Computed values

AM05 run on BaSc2Se4O12 in P-1, no. 2, neutral native Se interstitial (Se(i)), supercell size: 38 atoms, reference: pure elements (remark: doubtful: it includes the strain energy of another functional's geometry) finished: energy of formation = 2.4 eV
DFT (r2SCAN) run on ordered Hg0.375Zn0.625S0.125Se0.875 in Pm, no. 6, In on the Hg site (In(Hg)) (next to 4 Se), substituted fraction x = 1/6 finished: unit cell dimension a = 8.287 Å, b lattice parameter = 4.110 Å, c lattice constant = 12.43 Å, average of the 4 shortest interatomic distances from the doping site = 2.631 Å, relative variation of the volume per atom = 1.143 %
DFT (r2SCAN) run on ordered In0.4Al0.6P0.6As0.4 in Cm, no. 8, Sn on the P site (Sn(P)) (next to 4 Al), 11.1% Sn substitution finished: net spin magnetisation per cell = 1 μB, largest atomic spin magnetic moment = 0.172 μB
DFT (PBEsol) run on Ta3W2Ru in P4/mmm (remark: without LO-TO splitting) finished: highest-frequency Γ mode without LO–TO splitting = 217 cm⁻¹
r2SCAN+rVV10 run on Cs2Zn3S4 in Ibam, no. 72, Al on the Zn site (Al(Zn)) (site 2 of 2), substituted fraction x = 1/12 finished: ΔE_sub = 1.2 eV
rev-vdW-DF2 run on ordered Sn0.5Ge0.5S0.125Se0.875 in Pm, no. 6, neutral Ge vacancy (V(Ge)) (site 3 of 3), supercell size: 32 atoms, reference: pure elements (remark: doubtful: it includes the strain energy of another functional's geometry) finished: energy of formation = 1.5 eV
hybrid DFT (HSE06) run on Ba2Pt3AgSn4 in P-4m2, Cd substituting for Sn (site 1 of 3), 1 in 16 finished: near-Fermi-level density of states (DOS, window half-width ≈ 0.4 eV) = 0.426 states/eV per atom
DFT (r2SCAN) run on (11-20) Zr2GaC surface in R-3m, no. 166, thickness t = 8.2 Å finished: near-Fermi-level density of states (DOS, window half-width ≈ 0.2 eV) = 0.595 states/eV per atom
DFT-LDA run on SiS2 in P21/c, no. 14, Bi on the S site (Bi(S)) (site 2 of 2), substituted fraction x = 1/24 finished: net spin magnetisation per cell = 1 μB, largest atomic spin magnetic moment = 0.633 μB
hybrid DFT (HSE06) run on CuInTe2 in I-42d, no. 122, Li on the Cu site (Li(Cu)), substituted fraction x = 1/8 finished: computed widest DOS gap near the Fermi level EF = 1.163 eV, computed energy gap between occupied and unoccupied states = 1.163 eV; vs measured: undoped CuInTe2 (I-42d): band gap 0.95 eV
DFT (r2SCAN) run on (10-11) Ru4Co surface in R-3m, no. 166, thickness t = 9.1 Å finished: near-Fermi-level density of states (DOS, window half-width ≈ 0.2 eV) = 1.131 states/eV per atom, degree of spin polarisation around EF = -0.55 %, largest atomic spin magnetic moment = 1.999 μB
HISS run on Ba5Ge2Bi in Fmmm, no. 69, As on the Ge site (As(Ge)), substituted fraction x = 1/8 finished: near-Fermi-level density of states (DOS, window half-width ≈ 0.4 eV) = 0.302 states/eV per atom
DFT (PBEsol) run on (110) Mg2Cr2O7 surface in C2/m, no. 12, thickness t = 4.9 Å finished: largest atomic spin magnetic moment = 0.749 μB
r2SCAN+D4 run on SbTeCl in P3m1, no. 156, neutral antisite Te on the Cl sublattice (Te(Cl)), 27 atoms per supercell finished: computed widest DOS gap near the Fermi level EF = 0.536 eV, computed energy gap between occupied and unoccupied states = 0.000 eV
DFT (PBEsol) run on Hf4CoZn in P4/mmm, no. 123 finished: aggregate shear-wave velocity VS = 2.114 km/s, Debye temperature from elastic wave velocities = 268.5 K
BEEF-vdW run on NbMo3S7Se in Pm, no. 6 (remark: doubtful) finished: near-Fermi-level density of states (DOS, window half-width ≈ 0.4 eV) = 0.282 states/eV per atom